Na2Sc6S9 [P-31m] by DFT-r2SCAN -> average volume per atom 20 Å3/atom
V16N17 [#1] by DFT-r2SCAN -> average volume per atom 9 Å3/atom
LaPt3Be2 [#191] by DFT-r2SCAN -> average volume per atom 16 Å3/atom
ScRu2Si2 [I4/mmm] by DFT-r2SCAN -> average volume per atom 16 Å3/atom
LaMoO5 [P-1] by DFT-r2SCAN -> average volume per atom 13 Å3/atom
ZrRe24Ga4 [#217] by DFT-r2SCAN -> average volume per atom 15 Å3/atom
Co2TaSbO6 [#146] by r2SCAN+U+rVV10 -> average volume per atom 12 Å3/atom
LaYO2(CN2) [#55] by r2SCAN+rVV10 -> average volume per atom 14 Å3/atom
Hf6Ta3Sn4C6 [#164] by DFT-r2SCAN -> average volume per atom 16 Å3/atom
Ta4B4Sb [Immm] by DFT-r2SCAN -> average volume per atom 14 Å3/atom
Rh2TlAs2 [#139] by DFT-PBEsol -> average volume per atom 20 Å3/atom
Ag21Cd3Si7BO32 [#146] by DFT-r2SCAN -> average volume per atom 13 Å3/atom
Mg2BeAsCl3 [#164] by DFT-r2SCAN -> average volume per atom 21 Å3/atom
xenotime-type ScAsO4 by r2SCAN0 -> average volume per atom 11 Å3/atom
Sr5ZrNb3Te6 [#139] by DFT-PBEsol -> average volume per atom 30 Å3/atom
Ca2MnIn2As2Te2 [#194] by r2SCAN+rVV10 -> average volume per atom 27 Å3/atom
Ru2GaAl [#225] by DFT-r2SCAN -> average volume per atom 13 Å3/atom
NiPd2Al2Si [P212121] by DFT-r2SCAN -> average volume per atom 13 Å3/atom
Ba2Y3Si2O9(BO3) [#11] by DFT-r2SCAN -> average volume per atom 14 Å3/atom
Ti5N6 [#143] by revTPSS -> average volume per atom 10 Å3/atom
Ba2YCu2Si2 [#166] by r2SCAN+rVV10 -> average volume per atom 28 Å3/atom
Mg15NiSn16P32 [#81] by r2SCANh -> average volume per atom 25 Å3/atom
ZnInAsSe [#160] by r2SCAN+rVV10 -> average volume per atom 26 Å3/atom
Zn2SnSiN4 [#7] by DFT-HSE06 -> average volume per atom 12 Å3/atom
FeNiSi4 [P4/mmm] by DFT-r2SCAN -> average volume per atom 13 Å3/atom
RbGa3Te4 [P2/m] by r2SCAN+rVV10 -> average volume per atom 34 Å3/atom
BaAgCuGeS4 [#5] by DFT-r2SCAN -> average volume per atom 23 Å3/atom
HgF2 [P-3m1] by r2SCAN+D4 -> average volume per atom 15 Å3/atom [experiment: HgF2 (Fm-3m): volume 14.17 Å³/atom (diffraction)]
Tl2Zn3S4 [#72] by DFT-r2SCAN -> average volume per atom 23 Å3/atom
Fe3Ni [P4/mmm] by DFT-r2SCAN -> average volume per atom 12 Å3/atom
Ca2MgCrN4 [#82] by r2SCAN+rVV10 -> average volume per atom 13 Å3/atom
Hf3SiO8 [#121] by r2SCAN+rVV10 -> average volume per atom 10 Å3/atom